{"formula": "ordered GaP0.5As0.5", "sg": "No. 46", "xc": "r2SCAN+D3(BJ)", "remark": "doubtful: it includes the strain energy of another functional's geometry", "formation energy [eV/atom]": -0.47}
{"formula": "CdCl2-type NiCl2", "sg": "R-3m", "case": "-3% biaxial strain in the (0001) plane", "xc": "PBE+D3(BJ)", "largest local magnetic moment (spin contribution) [μB]": 1.431, "strain-induced change in total energy [meV atom⁻¹]": 14.67, "mean biaxial stress (tension positive) [GPa]": -3.952, "lab value": "unstrained NiCl2 (CdCl2 type, R-3m): ordered moment 2.11 μB (for Ni)"}
{"formula": "Ge2SbGaTe5", "sg": "P3m1", "case": "P3m1 order with 20% unlike pairs", "xc": "rVV10", "unit-cell parameter a [Å]": 4.272, "unit cell dimension c [Å]": 17.07, "ρ_calc [g/cm3]": 6.001, "average nearest-neighbor distance [Å]": 2.965}
{"formula": "Mg2PBr", "sg": "No. 156", "case": "(0001) biaxial strain, ε = -2.4%", "xc": "HSE06@PBE", "theoretical E_gap [eV]": 2.44}
{"formula": "ordered Sn0.5Ge0.5Se2", "sg": "No. 164", "xc": "DFT-LDA", "remark": "doubtful: it relaxed to a cell whose proportions differ from the given one's by over 8%", "volume [Å^3/atom]": 22.6}
{"formula": "MoVS4", "sg": "P-6m2", "xc": "WC", "density of states within about 0.2 eV of the Fermi energy [states/eV per atom]": 0.307, "DOS spin polarization near E_F [%]": -35.90, "largest local magnetic moment (spin contribution) [μB]": 0.739}
{"formula": "YAl5N6", "sg": "No. 164", "xc": "rSCAN", "m_e* [m0]": 0.57}
{"formula": "Pt4GeSi", "sg": "P-6m2", "case": "at 2.5 GPa", "xc": "DFT (PBEsol)", "density of states within about 0.2 eV of the Fermi energy [states/eV per atom]": 0.462}
{"formula": "In3GaAl2N6", "sg": "P3m1", "case": "-3% uniaxial strain along [0001]", "xc": "HSE06@PBE", "theoretical E_gap [eV]": 1.38}
{"formula": "monoclinic soda ash", "xc": "PET-MAD-S 1.6 (machine-learned potential)", "volume [Å^3/atom]": 11.2, "lab value": "volume 11.39 Å³/atom (110 K, diffraction)"}
{"formula": "L12 trititanium aluminide", "xc": "DFT (PBEsol)", "volume [Å^3/atom]": 16.1, "lab value": "Ti3Al (P63/mmc): volume 16.72 Å³/atom (300 K, diffraction)"}
{"formula": "CoAuAg2", "sg": "No. 25", "case": "(010)-layered antiferromagnetic order", "xc": "DFT (PBEsol)", "volume [Å^3/atom]": 15.3}
{"formula": "Fe3PtNi4", "sg": "No. 166", "case": "(0001) biaxial strain, ε = +2.25%", "xc": "DFT (PBEsol)", "density of states within about 0.2 eV of the Fermi energy [states/eV per atom]": 1.019, "DOS spin polarization near E_F [%]": -69.40, "largest local magnetic moment (spin contribution) [μB]": 2.704, "strain-induced change in total energy [meV atom⁻¹]": 14.22, "mean biaxial stress (tension positive) [GPa]": 8.884}
{"formula": "ordered InP0.5Sb0.5", "sg": "No. 160", "case": "uniaxial [1-100] strain of -2.4%", "xc": "SevenNet-l3i5 (machine-learned potential)", "volume [Å^3/atom]": 31.3}
{"formula": "L12 FeNi3", "sg": "No. 221", "xc": "DFT (PBEsol)", "volume [Å^3/atom]": 10.6, "lab value": "volume 11.14 Å³/atom (diffraction)"}
{"formula": "cadmium(II) sulfide", "sg": "No. 216", "case": "lattice fixed to that of CdSe", "xc": "Stillinger-Weber (force field)", "longitudinal sound velocity v_l (polycrystalline) [km/s]": 4.623, "S-wave velocity of the polycrystalline material [km/s]": 2.883, "Debye temperature (elastic) [K]": 312.7, "lab value": "unstrained CdS (P63mc): longitudinal speed of sound 4.5 km/s (single crystal, 300 K, piezoelectrically active mode), Debye temperature 216 K (calorimetric, low-temperature limit, T = 0; Mn impurity present); unstrained CdS (hexagonal, class 6mm, P63mc): transverse speed of sound 1800 m/s (piezoelectrically stiffened shear mode v4D)"}